Computed values

[PBE] baddeleyite-type NbNO (space group P21/c), +3% uniaxial strain along [001]: energy relative to the unstrained cell = 10.44 meV/atom, uniaxial stress, positive in tension = 10.43 GPa
[PBEsol] Hg6SSe5 (space group No. 146) (remark: without LO-TO splitting): top optical phonon = 242 cm-1
[AM05] Pb3C2Ge (space group No. 156): density of states within about 0.2 eV of the Fermi level = 0.224 states/eV per atom
[PBEsol] zabuyelite (dilithium carbonate), (001) in-plane biaxial strain of +2.4%: energy relative to the unstrained cell = 3.774 meV/atom, mean in-plane stress, positive in tension = 2.808 GPa
[PBE+U] Co2SrGe2O7 (space group No. 31): lattice constant a = 13.45 Å, lattice constant b = 5.156 Å, lattice constant c = 5.073 Å
[r2SCAN] SrV2C2 (space group P4mm), no spin: density of states within about 0.4 eV of the Fermi level = 0.630 states/eV per atom
[PBE] FeInO3 (space group No. 155), uniaxial strain ε = +1.5% along [0001]: volume = 11.8 Å³/atom; vs measured: unstrained FeInO3 (P63/mmc): volume = 11.67 Å³/atom (296 K, diffraction)
[SevenNet-l3i5 (machine-learned potential)] Nb3HfO8 (space group No. 121): volume = 11.2 Å³/atom